First-principles data

KBaP [No. 216] by PET-OMAD-S (machine-learned potential) => volume 36 Å³ per atom
Cd<sub>2</sub>OSe [No. 122], external pressure of 8 GPa by DFT (PBEsol) => volume 20 Å³ per atom
Ti<sub>3</sub>SiC<sub>4</sub> [No. 187] by GFN1-xTB (tight binding) => volume 11 Å³ per atom
Pb<sub>5</sub>ZnSe<sub>6</sub> [No. 12], +2% [001] uniaxial strain by GFN1-xTB (tight binding) => volume 26 Å³ per atom
Cu<sub>2</sub>GaAlS<sub>4</sub> [No. 82] by MACE-MPA-0 (machine-learned potential) => volume 19 Å³ per atom
AsCl<sub>2</sub>F [Cm, #8] by rev-vdW-DF2 => volume 26 Å³ per atom
HfMoSiC<sub>3</sub> [No. 156] by PET-OMat-S (machine-learned potential) => volume 13 Å³ per atom
indium niobate [No. 13], +1% [010] uniaxial strain by PET-OMat-S (machine-learned potential) => volume 13 Å³ per atom [observed: unstrained InNbO4 (P2/c): volume = 11.96 Å³/atom (diffraction)]